Simulation summary

niobium diarsenide (NbAs2) (C2/m), started as C2 by r²SCAN → average volume per atom 18.2 Å^3/atom; vs experiment: volume 18.01 Å³/atom (295 K, diffraction)
Sc2Ag2Cu2MgIn (P-4m2) by LDA → average volume per atom 16.7 Å^3/atom
TaV2Si6 (C222) by r²SCAN → average volume per atom 13.2 Å^3/atom
AgIn6Bi (P4/mmm) by MS0 → mean density of states in a window of roughly ±0.2 eV centred on E_F 0.408 states/eV per atom
BrI (Cmcm), started as Cmc21 by RPA@r2SCAN (remark: doubtful: it includes the strain energy of another functional's geometry) → heat of formation -0.18 eV atom⁻¹; vs experiment: BrI (Cmc21): formation enthalpy -10.5 kJ/mol (298 K)
LuSeH (P-6m2) by r²SCAN → energy at which optical absorption first reaches 10 per micrometre 3.389 eV, spectral reflectance at 589 nm 27.12 %, refractive index n (λ = 589 nm) 3.173, imaginary refractive index (589 nm) 0.004, refractive index n (λ = 193 nm) 2.174, imaginary refractive index (193 nm) 2.406
V5AlC2 (Immm) by PET-OMat-S (machine-learned potential) → Hill-averaged shear modulus G_H 78.47 GPa, E_VRH 207.5 GPa, Poisson's ratio (Voigt–Reuss–Hill average) 0.322, polycrystalline longitudinal elastic wave velocity v_l 7.396 km/s, polycrystalline shear wave velocity 3.789 km/s, θ_D from elastic constants 558.1 K
CrGa (Pm-3m) by PBEsol → average volume per atom 13.7 Å^3/atom; vs experiment: CrGa (R-3m): volume 13.78 Å³/atom (diffraction)
ScRhGeAl4 (P4/mmm) by PET-OMat-S (machine-learned potential) → elastic stiffness coefficient c44 42.25 GPa, Poisson's ratio (Voigt–Reuss–Hill average) 0.284, polycrystalline longitudinal elastic wave velocity v_l 5.850 km/s, polycrystalline shear wave velocity 3.214 km/s, θ_D from elastic constants 413.6 K
LaB2C (R-3m) by PBEsol → theoretical density 5.695 g cm⁻³, average nearest-neighbour interatomic distance 1.774 Å, lattice constant a 6.662 Å, length of lattice vector c 11.78 Å, avg. 1NN shell distance (La site) 2.838 Å
BSe (P63/mmc) by r2SCAN+rVV10 → heat of formation 1.05 eV atom⁻¹
Hf2NbMo3 (R-3m), +1% biaxial strain in the (0001) plane by r2SCAN+SOC → mean density of states in a window of roughly ±0.2 eV centred on E_F 0.564 states/eV per atom
NbSnS4 (Pmmn) by r2SCAN-L (remark: doubtful: it includes the strain energy of another functional's geometry) → heat of formation -0.61 eV atom⁻¹
Ti3Ru (P4/mmm) by PET-OMat-S (machine-learned potential) → heat of formation -0.36 eV atom⁻¹
K2TaAlO6 (I4/mmm) by TM → computed band gap E_g 0.00 eV
ordered Si0.5Ge0.5 (P4_122) by HSE06 → computed band gap E_g 0.97 eV; vs experiment: Si0.5Ge0.5 (alloy, amorphous): optical gap 1.43 eV (film, hydrogenated a-Si,Ge:H, about 50 at.% Ge, magnetron sputtered, Tauc plot)
Cd8GaSi (P1) by PBEsol (remark: doubtful) → mean density of states in a window of roughly ±0.2 eV centred on E_F 0.303 states/eV per atom
C6H8Ga2O4 (P-1) by r2SCAN+D3(BJ) (remark: without LO-TO splitting) → ω_max(Γ) 3534 cm-1
CsTaBr6 (C2/m) by HSE06 → computed minimum direct band gap 3.092 eV
In3CdBi (P2_1/m) by PBEsol → theoretical density 8.494 g cm⁻³, average nearest-neighbour interatomic distance 3.174 Å, lattice constant a 4.689 Å, b 4.993 Å, length of lattice vector c 11.34 Å, conventional-cell β 101.4 °
elemental rubidium (Rb) (Im-3m) by vdW-DF → elastic stiffness coefficient c44 3.59 GPa, Poisson's ratio (Voigt–Reuss–Hill average) 0.371; vs experiment: C44 1.7 GPa (bcc, 298 K), Poisson's ratio 0.292 (bcc)
aluminium tetraoxycarbide (Al4CO4) (Cmc2_1), +2.25% shear strain between [010] and [100] by GW (G0W0 from r2SCAN) → energy at which optical absorption first reaches 10 per micrometre 6.886 eV, spectral reflectance at 589 nm 6.778 %, refractive index n (λ = 589 nm) 1.704, imaginary refractive index (589 nm) 0.000, refractive index n (λ = 193 nm) 2.059, imaginary refractive index (193 nm) 0.088; vs experiment: unstrained Al4CO4 (orthorhombic): refractive index 2.01 (at 589 nm, greatest principal value)
WCo4 (I4/m) by r²SCAN → net magnetization 1.04 Bohr magnetons per atom
LaTaN2O (Fmmm), +3% uniaxial strain along [100] by vdW-DF-cx → average electron effective mass 0.34 m0
Rb2SrSn2S4 (C2/m), -1% biaxial strain in the (001) plane by PBEsol → E_strain 1.138 meV/atom, mean in-plane normal stress in the tension-positive convention -0.580 GPa
ordered Zn0.5Cd0.5Te (P-4m2), -3% uniaxial strain along [110] by PBEsol → reciprocal of the direction-averaged inverse hole effective mass 0.155 m0, E_strain 2.773 meV/atom, σ_uniaxial (tensile > 0) -0.885 GPa
ZrSn2S4Se2 (C2/m), -1.5% biaxial strain in the (001) plane by PET-MAD-S 1.6+D3(BJ) (machine-learned potential) → average volume per atom 23.6 Å^3/atom
ordered HgSn0.5Si0.5P2 (Ama2) by PBEsol → average volume per atom 23.0 Å^3/atom
TeOBr4 (I4/m) by LDA (remark: doubtful: it includes the strain energy of another functional's geometry) → heat of formation -0.58 eV atom⁻¹
Sn2PtS3Se3 (P3m1), +0.5% uniaxial strain along [1-100] by HSE06+D3 → mean transverse strain ε_trans -0.163 %
CuCPS (Cm) by PBEsol → heat of formation 0.52 eV atom⁻¹
NiRhAl2 (Imm2) by RPA@r2SCAN → heat of formation -0.60 eV atom⁻¹